DFT results

According to PBE, BaSrTi2O6 in P4/mmm (at 1.5 GPa) (remark: doubtful) has a hole mass (harmonic mean over directions) of 1.170 m_e.
According to r2SCAN+D4, ordered Cd0.25Zn0.75S in P3m1 (+0.75% biaxial strain in the (10-10) plane) has a calculated band gap of 2.1 eV. Experimentally, Cd0.25Zn0.75S (alloy, P63mc) has a band gap of 3.2 eV (film, optical absorption).